GaAl4P4As in Imm2, (100) surface, film thickness 3.9 Å / HSE06 hybrid DFT / calculated E_gap: 2.94 eV
Cu3O2F2 in P2_1/c / r2SCAN+D3(BJ)-ATM / calculated E_gap: 0.70 eV
Zr2TaS6 in C2/m, 2D sheet, 1L / TM / calculated E_gap: 0.00 eV
Nb2WMo8 in C2/m, (001) surface, 13.6 Å film / HSE06 hybrid DFT / calculated E_gap: 0.00 eV
AuInSn2 in R3m, (11-20) surface, 8.7 Å film / rMS-RPBEl / calculated E_gap: 0.00 eV
Ti2PtSi2 in P4/mbm, (100) surface, 15.4 Å film / HSE06 hybrid DFT / calculated E_gap: 0.00 eV
LiPoO2Br in P2_1/m, (001) surface, film thickness 7.2 Å / r2SCAN+D3(BJ)-ATM / calculated E_gap: 2.03 eV
Sb2Te2Se3 in C2/m / PBEsol+D3 / calculated E_gap: 0.00 eV
Ge2Si in Cmc2_1, (100) surface, hydrogen-terminated film, 11.8 Å thick / HSE06 hybrid DFT / calculated E_gap: 1.62 eV
EuPtGe in P213 / GGA-PBEsol / calculated E_gap: 0.00 eV [expt.: band gap = 0 eV (metallic, no gap)]
BaPd2Sn2 in P4/nmm, (100) surface, film thickness 9.5 Å / r2SCAN+D3(BJ)-ATM / calculated E_gap: 0.00 eV
Fr2PdH6 in Fm-3m / MS1 / calculated E_gap: 4.06 eV